First-principles data

r2SCAN run on Sr₃Ca₃Ge₁₀ [C2, monoclinic] finished: density of states within about 0.4 eV of the Fermi level = 0.349 states/eV per atom
r2SCAN run on BiS [P3̄m1, trigonal] (remark: doubtful) finished: density of states within about 0.4 eV of the Fermi level = 0.137 states/eV per atom
r2SCAN+SOC run on Ba₄TiRu₃O₁₂ [R3̄m, rhombohedral] (remark: doubtful: the average over energy may be far from the value at the Fermi level itself, and can even change the other way) finished: density of states within about 0.4 eV of the Fermi level = 0.303 states/eV per atom
TASK run on Zr₂Ti₅C₃N₄ [R3m, rhombohedral], -1.2% (0001) biaxial strain finished: density of states within about 0.4 eV of the Fermi level = 0.284 states/eV per atom
LDA run on Nb₂SSeTe₂ [P3m1, trigonal], 8% unlike-species pairs, P3m1 ordering finished: density of states within about 0.4 eV of the Fermi level = 0.716 states/eV per atom
LDA run on Hf₂TaTiCr₈ [P4̄m2, tetragonal] finished: density of states within about 0.4 eV of the Fermi level = 0.677 states/eV per atom
HSE06 run on Hf₄InC₃ [P6₃/mmc, hexagonal] finished: density of states within about 0.4 eV of the Fermi level = 0.177 states/eV per atom
r2SCAN run on MnFeCoNi9 [P4mm] finished: density of states within about 0.4 eV of the Fermi level = 0.713 states/eV per atom, spin polarisation near the Fermi level = -59.01 %, largest spin moment on one atom = 3.606 μB
PBEsol run on Ru4FeAl3 [P4/mmm], -0.75% uniaxial strain along [001] finished: density of states within about 0.4 eV of the Fermi level = 0.655 states/eV per atom, largest spin moment on one atom = 2.441 μB, energy relative to the unstrained cell = 0.661 meV/atom, uniaxial stress, positive in tension = -1.936 GPa
HSEsol run on Pd₂₀AgAu₃ [I4/mmm, tetragonal], uniaxial strain ε = +2.4% along [110] finished: density of states within about 0.4 eV of the Fermi level = 0.995 states/eV per atom
PBEsol run on Zr₃Sc₃Rh₄In₆ [Amm2, orthorhombic] finished: density of states within about 0.4 eV of the Fermi level = 0.588 states/eV per atom
r2SCAN run on MoNi₉Bi₂ [P4/mmm, tetragonal] finished: density of states within about 0.4 eV of the Fermi level = 0.862 states/eV per atom
PBEsol run on MnFeCo3Ni2Pd [C2/c] finished: density of states within about 0.4 eV of the Fermi level = 1.192 states/eV per atom, spin polarisation near the Fermi level = -17.95 %, highest zone-centre vibration of the computed cell = 320.8 cm⁻¹, largest spin moment on one atom = 2.964 μB, energy relative to the P-1 order = 2.954 meV/atom
vdW-DF-cx run on Au₃SbO₄ [P4̄3n, cubic] finished: density of states within about 0.4 eV of the Fermi level = 0.542 states/eV per atom
r2SCAN run on ScAuAl [P6̄2c, hexagonal], -0.8% (101̄0) biaxial strain finished: density of states within about 0.4 eV of the Fermi level = 0.410 states/eV per atom, mean in-plane stress, positive in tension = -1.549 GPa
r2SCAN+SOC run on Pd₃TaTeSe₇ [Pm, monoclinic], uniaxial strain ε = +2.4% along [001] finished: density of states within about 0.4 eV of the Fermi level = 0.369 states/eV per atom
r2SCAN-L run on Fe₇Co₃PdNi₃ [P4mm, tetragonal] finished: density of states within about 0.4 eV of the Fermi level = 0.806 states/eV per atom, spin polarisation near the Fermi level = -62.71 %, largest spin moment on one atom = 2.831 μB
r2SCAN+rVV10 run on Ta₃AgAu₂Zn₆ [Cmmm, orthorhombic] finished: density of states within about 0.4 eV of the Fermi level = 0.346 states/eV per atom
PBEsol run on SrCa3Ir2Ag2N2 [Pmna] finished: density of states within about 0.4 eV of the Fermi level = 0.380 states/eV per atom, shear modulus (Hill average) = 44.81 GPa, Young's modulus (Hill average) = 114.3 GPa, highest zone-centre vibration of the computed cell = 920.7 cm⁻¹, energy relative to the Fmmm order = -4.261 meV/atom, Poisson's ratio (Hill average) = 0.276
r2SCAN run on Nb₂WSi₃C₆ [P3m1, trigonal], sheared by +2.25% between the [112̄0] and [0001] axes finished: density of states within about 0.4 eV of the Fermi level = 0.366 states/eV per atom, energy relative to the unstrained cell = 1.134 meV/atom, shear stress = 1.344 GPa
LDA run on V2WMoS8 [Imm2] finished: density of states within about 0.4 eV of the Fermi level = 0.409 states/eV per atom, largest spin moment on one atom = 0.000 μB
PBEsol run on KFeO3 [Pm-3m], spins 120° spiral finished: density of states within about 0.4 eV of the Fermi level = 0.677 states/eV per atom, largest spin moment on one atom = 2.232 μB
LDA (VWN) run on Ag₉InSn₂ [P6̄m2, hexagonal], +3% (0001) biaxial strain finished: density of states within about 0.4 eV of the Fermi level = 0.323 states/eV per atom
PBEsol run on Pt₂CoPdNi₄Si₄ [Pmm2, orthorhombic] finished: density of states within about 0.4 eV of the Fermi level = 0.350 states/eV per atom, energy relative to the I4mm order = -8.476 meV/atom
HSE06 run on CaAuGa [Pnma, orthorhombic], sheared by +5.4% between the [001] and [100] axes finished: density of states within about 0.4 eV of the Fermi level = 0.363 states/eV per atom
MS0 run on Y₂Ni₆AlTl₃ [C2/m, monoclinic], (100) plane strained biaxially by +3%, remaining dimensions unchanged finished: density of states within about 0.4 eV of the Fermi level = 0.868 states/eV per atom
HSE06 run on AgCuHgGeSe4 [Ama2], -1.2% uniaxial strain along [100] finished: density of states within about 0.4 eV of the Fermi level = 0.256 states/eV per atom
LDA run on V₄CoNi₃Si₄ [Pmm2, orthorhombic], under 8 GPa finished: density of states within about 0.4 eV of the Fermi level = 0.633 states/eV per atom
r2SCAN run on Co₈InSiAl₆ [Fmmm, orthorhombic], opposite spins on successive (010) layers finished: density of states within about 0.4 eV of the Fermi level = 0.401 states/eV per atom, largest spin moment on one atom = 0.640 μB
LDA run on NpPd₃ [P6₃/mmc, hexagonal] finished: density of states within about 0.4 eV of the Fermi level = 2.026 states/eV per atom, spin polarisation near the Fermi level = 93.66 %, largest spin moment on one atom = 3.074 μB; vs expt.: NpPd3 (Pm-3m): ordered moment = 2 μB (for Np, neutron diffraction)
PBEsol run on CaIr₂In₉ [P6/mmm, hexagonal] finished: density of states within about 0.4 eV of the Fermi level = 0.318 states/eV per atom
PBEsol run on Mg3Cu2Zn2P4 [P-3m1] finished: density of states within about 0.4 eV of the Fermi level = 0.076 states/eV per atom